DFT results

1. orthorhombic ordered YSn0.5Si0.5Te3 in Cmc2_1: HSE theoretical Eg 1.28 eV
2. orthorhombic SiTe2 (silicon ditelluride) in Ibam: G0W0 with spin-orbit coupling theoretical Eg 1.61 eV
3. orthorhombic-I zirconia: an optimally tuned hybrid with spin-orbit coupling theoretical Eg 5.87 eV [expt.: ZrO2 (P21/c): band gap 5.5 eV]
4. orthorhombic BaNd2MnSeS4 in Pnma: HSE (remark: 4f levels left out) theoretical Eg 2.01 eV
5. monoclinic LiMgGeSi2N5 in P2_1: r²SCAN theoretical Eg 4.05 eV
6. calcite lutetium borate: G0W0 with spin-orbit coupling theoretical Eg 7.93 eV
7. orthorhombic SrTa2O6 (strontium metatantalate) in Amm2: r²SCAN theoretical Eg 3.03 eV [expt.: SrTa2O6 (orthorhombic, Pnma): band gap 4.4 eV]
8. trigonal ordered Ge2.5Si3.5As in P3m1: HSE theoretical Eg 0.91 eV